{"formula": "CsLu7Se11", "sg": "Cmce", "xc": "vdW-DF-cx", "V/N [Å3/atom]": 28, "experiment": "volume = 28.19 Å³/atom (293 K, diffraction)"}